Computed values

## Mn₂SrF₆ (space group P3̄1m, No. 162)
HSE06 results
calculated electronic band gap: 4.65 eV

## ScSm₂Ba₃Li₃O₉ (space group C222₁, No. 20)
HSE06 results
remark: 4f levels left out
calculated electronic band gap: 4.37 eV

## Cu₂SiSe₃ (space group Cc, No. 9)
HSE06 results
calculated electronic band gap: 1.01 eV

## ScAl4N5 (space group R3m)
HSE06 results
calculated electronic band gap: 4.51 eV
experiment: Al0.8Sc0.2N (alloy, P63mc): band gap = 5.0 eV (film, absorption edge from spectroscopic ellipsometry)

## Tm4RhIn (space group F-43m)
r2SCAN results
remark: 4f levels left out
calculated electronic band gap: 0.00 eV

## K2MgPd3S2 (space group P-3m1)
HSE06 results
calculated electronic band gap: 0.47 eV

## Ce₂Sr₂O₅ (space group Cmcm, No. 63)
r²SCANh results
calculated electronic band gap: 1.33 eV

## Cs2Ta3IO12 (space group P4332)
HSE06 results
calculated electronic band gap: 4.26 eV

## GaCu₂BS₄ (space group I4̄, No. 82)
r²SCANh results
calculated electronic band gap: 2.91 eV

## Y3IrSn2 (space group Pnma)
r2SCAN results
calculated electronic band gap: 0.00 eV

## ZnLiN (space group Pnma, No. 62)
HSE06 results
calculated electronic band gap: 1.95 eV
experiment: ZnLiN (F-43m): band gap = 1.91 eV (at an unstated temperature)

## WLiKO₄ (space group Cc, No. 9)
HSE06 results
calculated electronic band gap: 6.61 eV

## W₃SnNa₁₀S₁₆ (space group I4̄, No. 82)
HSE06 results
calculated electronic band gap: 2.26 eV

## BiRh₂Te (space group P6̄m2, No. 187)
r2SCAN results
calculated electronic band gap: 0.00 eV

## CdBa₂TeO₆ (space group I4/m, No. 87)
HSE06 results
calculated electronic band gap: 3.02 eV
experiment: band gap = 3.3 eV (powder, diffuse reflectance)

## InBiS (space group C2/m, No. 12)
HSE06 results
calculated electronic band gap: 0.79 eV

## Na₃Ga₂P₂O₈F₃ (space group Cmcm, No. 63)
r2SCAN results
calculated electronic band gap: 4.87 eV

## PbAs₂O₆ (space group P3̄1m, No. 162), start: HSE06
G0W0@HSE06 with spin-orbit coupling results
calculated electronic band gap: 4.89 eV

## Mg₂CuLiRb₂Te₃Se (space group P1, No. 1)
HSE06 results
calculated electronic band gap: 2.82 eV

## Zr₄SrN₆ (space group P2/m, No. 10)
r²SCANh results
calculated electronic band gap: 2.23 eV

## Zr₅Mg₂O₁₂ (space group P1̄, No. 2)
HSE06 results
calculated electronic band gap: 5.36 eV

## TiSe₃ (space group P2₁/m, No. 11)
r2SCAN results
calculated electronic band gap: 0.21 eV

## VAgOF₄ (space group P2₁/c, No. 14)
HSE06 results
calculated electronic band gap: 3.29 eV

## AlTm₃O₆ (space group Cmc2₁, No. 36)
DD-RSH-CAM results
remark: 4f levels left out
calculated electronic band gap: 7.52 eV